Simulation summary

r²SCAN+rVV10 predicts that monoclinic Ag₅S₃ (C2, No. 5) (remark: the magnetic order is undecided) has a net magnetization of 0.01 μ_B/atom.
r²SCAN+rVV10 gives monoclinic NbLaSe₄ (P2/c, No. 13) a theoretical density of 6.38 g cm⁻³, an energy relative to competing phases of 129 meV atom⁻¹, a cohesive energy of the solid of 5.03 eV per atom and a Fermi-level density of states of 0.37 per eV per atom.
r²SCAN+rVV10 predicts that trigonal Sn₃Al₂N₄ (P-3m1, No. 164) has a theoretical density of 6.05 g cm⁻³, an energy relative to competing phases of 218 meV atom⁻¹, a cohesive energy of the solid of 4.66 eV per atom and a Fermi-level density of states of 0.19 per eV per atom.
r2SCAN meta-GGA predicts that rhombohedral CoB (R-3m, No. 166) has a shear modulus of elasticity of 100 GPa and a Young's modulus E of 262 GPa.
r²SCAN+rVV10 predicts that orthorhombic Au₃YS₃ (Pbcm, No. 57) has a heat of formation of -0.86 eV per atom.
r²SCAN+U gives monoclinic Ni₇O₈ (C2/m, No. 12) an energy gain of the FM state over the most stable alternative spin configuration of -51 meV per magnetic atom.
r2SCAN meta-GGA predicts that triclinic MoNb₂O₆ (P-1, No. 2) has a calculated direct gap E_g^dir of 0.67 eV.
r2SCAN meta-GGA predicts that monoclinic ScY₃P₄ (C2/m, No. 12) has a shear modulus of elasticity of 65 GPa and a Young's modulus E of 157 GPa.
GW (G0W0@r²SCAN) gives MgAl2Se4 (R-3m) (start: r²SCAN) a calculated band gap E_g of 2.83 eV.
r2SCAN meta-GGA gives PaCmFe4 (P-3m1) a compression modulus of 104 GPa.
r²SCAN+U predicts that monoclinic Mn₂O₃ (C2/c, No. 15) has a maximum on-site magnetic moment of 3.25 μ_B, a magnetic polarization J of 0.00 T and an energy gain of the FM state over the most stable alternative spin configuration of -59.1 meV per magnetic atom. In experiments on Mn2O3 (Pbca), the ordered moment is 3.3 μB (for Mn, 2 K, neutron powder diffraction).
r²SCAN+rVV10 gives monoclinic In₂GeTe₄ (P2₁, No. 4) a calculated band gap E_g of 0.00 eV.
HSE06 hybrid DFT gives orthorhombic Ag₂SeO₄ (Fddd, No. 70) a net magnetization of 0.00 μ_B/atom.
r²SCAN+rVV10 gives monoclinic Ir₂AsO₅ (C2/m, No. 12) an atomic volume of 12.6 Å³ per atom.
r2SCAN meta-GGA gives Cu2AgIn3 (Cm) a heat of formation of -0.05 eV per atom.
r2SCAN meta-GGA gives orthorhombic MnSrO₂(320) (Pna2₁, No. 33) an E_surf of 0.79 J/m².